Simulation summary

| Compound | Space group | System | lab value | Method | Remark | Result |
|---|---|---|---|---|---|---|
| lautite (CuAsS) | Pnma | (010) surface, 5.7 Å film | - | GGA-PBE | - | theoretical band gap 0.93 eV |
| ordered Cd₀.₅Zn₀.₅S | #156 | (112̄0) surface plane, 3.9 Å thick | - | GGA-PBEsol | - | surface energy 0.34 J/m² |
| ordered In₀.₅Al₀.₅As | #164 | (101̄0) surface plane, 13.3 Å thick | - | WC | doubtful: it includes the strain energy of another functional's geometry | surface energy 0.66 J/m² |
| ordered In₀.₁₂₅Ga₀.₃₇₅Al₀.₅N | #6 | neutral aluminum vacancy defect (site 1 of 4), relative to the pure elements, supercell of 32 atoms | - | PET-OMat-S (machine-learned potential) | - | defect formation energy 8.46 eV |
| ScInGaN₃ | #8 | - | - | PET-MAD-S 1.6+D3(BJ) (machine-learned potential) | - | highest zone-centre vibration of the computed cell 686.1 cm⁻¹ |
| TaW₂ | #69 | (001) surface plane, 6.7 Å thick | - | PET-MAD-S 1.6 (machine-learned potential) | - | surface energy 3.52 J/m² |
| beta′-AgZn | #221 | - | - | GGA-PBEsol | - | density of states within about 0.4 eV of the Fermi level 0.232 states/eV per atom |
| Co₃Cu₃Cd₂N₂ | #115 | - | - | MACE-MPA-0 (machine-learned potential) | - | bulk modulus 139 GPa |
| Ti₂CN | #166 | neutral titanium vacancy defect, relative to the pure elements, supercell of 28 atoms | - | PET-OMAD-S (machine-learned potential) | - | defect formation energy 6.28 eV |
| ordered Hf₀.₅Zr₀.₅S₁.₅Se₀.₅ | #156 | iodine atom occupying a sulfur lattice site (site 1 of 3), 1 out of 12 | - | GGA-PBE | doubtful | net spin moment of the cell 0.000 μB; largest spin moment on one atom 0.000 μB |
| ordered ZnS₀.₅Se₀.₅ | #160 | neutral selenium vacancy defect, relative to the pure elements, supercell of 28 atoms | - | GGA-PBEsol | - | defect formation energy 3.11 eV |
| Al₄P₂S₃ | - | slab model of the (112̄0) surface, thickness t ≈ 8 Å (ordered-cell indices), Te substitution at the outermost S sites | - | RPBE | - | density of states within about 0.2 eV of the Fermi level 0.414 states/eV per atom |
| CoAgCu₃ | #44 | (010) surface plane, 3.7 Å thick | - | GGA-PBE | doubtful | density of states within about 0.2 eV of the Fermi level 0.987 states/eV per atom |
| ordered Hf₀.₂₅Ti₀.₇₅N | #65 | lead atom occupying a titanium lattice site (site 2 of 2), 16.7% Pb-doped | - | r²SCAN | - | density of states within about 0.4 eV of the Fermi level 0.480 states/eV per atom |
| Co₃Si₂ | #187 | - | - | LDA | - | density of states within about 0.2 eV of the Fermi level 1.021 states/eV per atom; spin polarisation near the Fermi level -19.67 %; largest spin moment on one atom 0.352 μB |
| HfS₃ | #11 | 2D sheet, 2 layers thick | - | PBE+D3(BJ) | - | mean distance to the nearest neighbour 2.333 Å; height between the outermost atoms 14.70 Å; mean spacing of the layers 8.832 Å |
| L12 Ni₃Pd | #221 | - | Ni0.75Pd0.25 (alloy, Fm-3m): saturation moment per atom = 0.59 μB | GGA-PBEsol | - | net moment 0.61 μB per atom |
| MoO₃-II | #11 | - | - | rVV10 | doubtful | hole mass (harmonic mean over directions) 1.773 m_e |
| 3R-MoS₂ | - | 2D sheet, 2 layers thick | MoS2 (2H monolayer, P63/mmc): ionisation energy = 6.02 eV (monolayer, UPS) | r²SCAN | doubtful | ionization potential 5.62 eV |
| TiVO₄ | #7 | - | - | HSEsol | - | largest spin moment on one atom 0.784 μB |
| alpha-SnSe | #62 | 2D sheet, 1L | SnSe (orthorhombic (GeS-type, Pnma)): electron affinity = 4.03 eV ((100) face, photoemission plus optical absorption) | rev-vdW-DF2 | - | electron affinity 3.50 eV |
| MoSTe | - | neutral tellurium vacancy defect in a sheet, supercell of 36 atoms at an in-plane biaxial strain of +1% | - | GGA-PBE | - | height between the outermost atoms 3.512 Å; mean outward shift of the defect site's first shell of neighbours -0.055 Å; largest shift of a host atom 0.138 Å |
| willemite-II Si₃N₄ | #220 | carbon atom occupying a nitrogen lattice site, 1 out of 16 | - | MS2 | - | net spin moment of the cell 1 μB; largest spin moment on one atom 0.358 μB |
| Na6O2BrI | P4/mmm | - | - | PBE0@PBE | - | theoretical band gap 4.10 eV |
| PtNiSi₂ | #31 | (100) surface plane, 3.5 Å thick | - | GGA-PBE | - | work function 4.56 eV |
| Ga4AlN5 | I-4 | (100) surface, 10.6 Å film | Al0.2Ga0.8N (alloy, P63mc): optical gap = 3.88 eV (film, 298 K, n-type, on sapphire, transmission cut-off near 320 nm, optical transmission) | GGA-PBEsol | doubtful: the gap is so narrow that the bands may be crossed or inverted | theoretical band gap 0.10 eV |
| In₂AlAs₂Sb | #44 | (010) surface plane, 4.3 Å thick | - | GGA-PBEsol | - | theoretical band gap 0.97 eV |
| ordered GaSe₀.₅S₀.₅ | - | neutral gallium vacancy defect (next to 1 Ga, 2 S and 1 Se) in a sheet, periodic cell with 36 atoms | - | PBE+D3 | - | net spin moment of the cell 0.985 μB; largest spin moment on one atom 0.238 μB |
| HfPN3 | Amm2 | Ge substituting for P, 1 in 6 | - | WC | doubtful: it includes the strain energy of another functional's geometry | substitution energy 1.93 eV |
| Ge₅C | #156 | (112̄0) surface plane, 3.8 Å thick | - | LDA | - | electron affinity 4.49 eV |
| CuSbPCl | #156 | 2D sheet, 4 layers thick | - | LDA | doubtful | work function 6.37 eV |
| Na₄TlF₄Br | #12 | - | - | GGA-PBEsol | - | lattice constant a 6.180 Å; lattice constant b 3.569 Å; lattice constant c 15.07 Å; density 4.563 g/cm³; mean distance to the nearest neighbour 2.478 Å; mean distance from F to its 6 nearest neighbours 2.489 Å |